| formula | symmetry | system | measured | method | remark | result |
|---|---|---|---|---|---|---|
| RuCaP | No. 129 | - | - | HSE12 | - | DOS within ~0.2 eV of EF 0.511 states/eV per atom |
| Sc3Y4 | No. 139 | - | - | HSE | - | DOS within ~0.2 eV of EF 1.468 states/eV per atom |
| Pd2LaSbP | No. 129 | (100) surface, 6.7 Å film | - | LDA | doubtful | DOS within ~0.2 eV of EF 0.468 states/eV per atom |
| HfTi3C2As2 | P3m1 | (11-20) surface, 4.8 Å film | - | HSE | - | DOS within ~0.2 eV of EF 0.230 states/eV per atom |
| Co4Fe5 | No. 139 | (110) surface, 17.8 Å film | - | GGA-PBEsol | - | DOS within ~0.2 eV of EF 0.784 states/eV per atom; spin polarization P close to the Fermi level -56.05 %; largest single-site spin moment (m_max) 2.777 μB |
| AlZn2PtY4 | No. 166 | (11-20) surface, 12.4 Å film | - | r2SCAN+SOC | - | DOS within ~0.2 eV of EF 0.623 states/eV per atom |
| Zn2Pt2Ba | No. 139 | (100) surface, 6.5 Å film | - | GGA-PBEsol | doubtful | DOS within ~0.2 eV of EF 0.318 states/eV per atom |
| GaMn2V | No. 225 | - | ordered moment = 1.28 μB (for Mn, with roughly 8% anti-site disorder, at 6 K, by neutron diffraction) | GGA-PBEsol | doubtful | DOS within ~0.2 eV of EF 0.748 states/eV per atom; mean carrier speed at the Fermi energy 2.148 10⁵ m/s; spin polarization P close to the Fermi level -87.95 %; largest single-site spin moment (m_max) 1.315 μB |
| MnP-type SnPd | - | (110) surface, 9.9 Å film | - | r2SCAN+SOC | doubtful | DOS within ~0.2 eV of EF 0.332 states/eV per atom |
| Pt2Co5 | No. 12 | (001) surface, 11.4 Å film | - | HSE | - | DOS within ~0.2 eV of EF 0.284 states/eV per atom; spin polarization P close to the Fermi level -26.71 %; largest single-site spin moment (m_max) 2.387 μB |
| Al4Cu2Ti3 | No. 12 | (010) surface, 8.5 Å film | - | AM05 | - | DOS within ~0.2 eV of EF 0.806 states/eV per atom |
| RhTa4 | - | (110) thin film, about 10 Å thick ({310} on the underlying cubic axes), with Nb for the outermost Ta | - | GGA-PBEsol | - | DOS within ~0.2 eV of EF 1.330 states/eV per atom |
| TbNi2P2 | I4/mmm | - | - | r²SCAN | - | DOS within ~0.2 eV of EF 1.087 states/eV per atom; spin polarization P close to the Fermi level -73.25 %; largest single-site spin moment (m_max) 5.796 μB |
| PtCeSi | No. 109 | - | - | GAM | - | DOS within ~0.2 eV of EF 3.634 states/eV per atom |
| ordered Ta0.5Nb0.5W3 | No. 44 | (010) surface, 11.2 Å film | - | GGA-PBEsol | - | DOS within ~0.2 eV of EF 0.609 states/eV per atom |
| PdTi2 | - | (101) thin film, about 12 Å thick, with Bi for the outermost Ti | - | HSE | - | DOS within ~0.2 eV of EF 0.547 states/eV per atom |